[PBE+D3] Cu3BiP2Cl2 (space group Fmm2): ΔEf = -0.1 eV atom⁻¹
[PET-OMAD-S (machine-learned potential)] LuYO3 (space group P3m1, #156), -3% (0001) biaxial strain: total energy per atom referenced to zero strain = 7.352 meV per atom, mean in-plane stress (negative in compression) = -4.013 GPa
[PBEsol] In7Au4Sb (space group Amm2, #38), +1.5% axial strain in the [010] direction: longest Sb–neighbour distance in the first coordination sphere = 2.870 Å, mean transverse strain ε_trans = -0.517 %
[LDA] WVSe3Te, sheet: density of states within about 0.2 eV of the Fermi energy = 0.689 states/eV per atom, largest local magnetic moment (spin contribution) = 0.000 μB
[rev-vdW-DF2] WMoSe6 (space group Amm2): volume = 25 Å^3/atom
[PET-MAD-S 1.6 (machine-learned potential)] Ti2ZnMgO6 (space group R3, #146), +1% (0001) biaxial strain: total energy per atom referenced to zero strain = 2.531 meV per atom, mean in-plane stress (negative in compression) = 3.915 GPa
[PBE] Ti2NTe (space group Pmm2, #25), at the lattice parameters of Hf2NTe: calculated energy gap = 0.0 eV
[PBE] Li4TiO4 (lithium orthotitanate) (space group Cmcm, #63), -1% axial strain in the [001] direction: a = 7.986 Å, b-axis length = 7.473 Å, c-axis length = 6.110 Å, calculated density = 2.543 g/cm³, mean nearest-neighbour (NN) spacing = 1.892 Å, shortest bond length from Ti to its first coordination sphere = 1.836 Å
[PBEsol] In3As2Sb (space group P1, #1), +1.5% (010) biaxial strain (remark: doubtful: it relaxed to a cell whose proportions differ from the given one's by over 8%): volume = 31 Å^3/atom
[PBE] Sn2GeSi5 (space group Cmm2, #35): volume = 24 Å^3/atom
[r²SCAN] NbTaO5 (space group C2/m, #12), under an applied pressure of 6 GPa: volume = 13 Å^3/atom
[WC] AlScGa2O6 (space group R-3, #148) (remark: doubtful: it includes the strain energy of another functional's geometry): ΔEf = -2.5 eV atom⁻¹
[PET-MAD-S 1.6 (machine-learned potential)] rhombohedral KNbO3 (space group R3m): volume = 13 Å^3/atom; vs lab value: KNbO3 (P4mm): volume 12.98 Å³/atom (diffraction)
[LDA] LiNbO3 (space group C2/m), -0.5% uniaxial strain along [010]: calculated energy gap = 3.6 eV; vs lab value: unstrained LiNbO3 (R3c): band gap 3.97 eV (optical absorption edge)
[PBEsol] Be4TeSe3 (space group P-43m, #215): CBM effective mass = 0.31 m₀
[r²SCAN] Pt3PdGeSi3 (space group Pm), -1% uniaxial strain along [010]: longest Pt–neighbour distance in the first coordination sphere = 3.017 Å, mean transverse strain ε_trans = 0.342 %
[PBEsol] antifluorite lithium oxide, +2.4% (001) biaxial strain: total energy per atom referenced to zero strain = 6.226 meV per atom, mean in-plane stress (negative in compression) = 4.998 GPa
[PET-MAD-S 1.6 (machine-learned potential)] ZrHf3O8 (space group P-42m, #111), -0.5% axial strain in the [001] direction: total energy per atom referenced to zero strain = 0.250 meV per atom, uniaxial tensile stress (negative in compression) = -1.497 GPa
[rigid-ion Morse (force field)] MgZn2O3 (space group Cmc21), -1% uniaxial strain along [010]: volume = 12 Å^3/atom
[PBE] ScGaO3 (space group R3c, #161), +1.6% axial strain in the [11-20] direction (remark: doubtful): hole effective mass (harmonic mean over directions) = 2.034 m₀
[SevenNet-0 (machine-learned potential)] SnSe, sheet: average in-plane Young's modulus of the sheet = 32.62 N/m
[PBE] GaInCu2O4 (space group P-3m1, #164), biaxially strained by +2.4% in the (10-10) plane, cell otherwise fixed: total energy per atom referenced to zero strain = 15.56 meV per atom, mean in-plane stress (negative in compression) = 7.641 GPa
[rev-vdW-DF2] Sn2PI (space group Pmc21), -2.25% biaxial strain in the (100) plane, other dimensions held: calculated energy gap = 0.0 eV
[B3LYP] Al3GaAs4 (space group Pm, #6): calculated energy gap = 2.2 eV; vs lab value: Ga0.25Al0.75As (alloy, F-43m): band gap 2.0 eV (300 K, indirect, Schottky barrier photoresponse)